Simulation summary

crystal  space group  case  method  volume [Å3/atom]  lab value
silver sodium chloride AgNaCl2  R-3m  -  PBEsol  21.1  -
cobalt sulfide CoS2  Pa-3  -  PBEsol  13.1  volume 14.16 Å³/atom (295 K, diffraction)
KInP2S7  C2  -0.75% biaxial strain in the (001) plane  PET-OMat-S (machine-learned potential)  26.6  unstrained KInP2S7 (C2): volume 24.74 Å³/atom (diffraction)
aluminum gallium nitride AlGaN2  P3m1  at 3 GPa  r²SCAN  10.8  -
sodium tin lead iodide Na2SnPbI6  P4/mmm  -  PBEsol  46.8  -
spinel NiCr2O4  Fd-3m  -  rigid-ion Morse (force field)  10.5  volume 10.24 Å³/atom (302 K, diffraction)
Hf2GeSiO8  I-4  -  SevenNet-l3i5+D3(BJ) (machine-learned potential)  10.1  -
hafnium niobium carbide HfNbC2  R-3m  -  PBE  11.9  -
Cd2SeSO8  Amm2  -1.6% biaxial strain in the (001) plane  PBE+D3(BJ)  13.8  -
HgCdSTe  R3m  -  PET-OMat-S (machine-learned potential)  31.5  -
sodium silver niobium oxide NaAgNb2O6  R3  -  PBEsol  12.0  -
MoSTe  R3m  -  PBE+D3(BJ)  19.8  -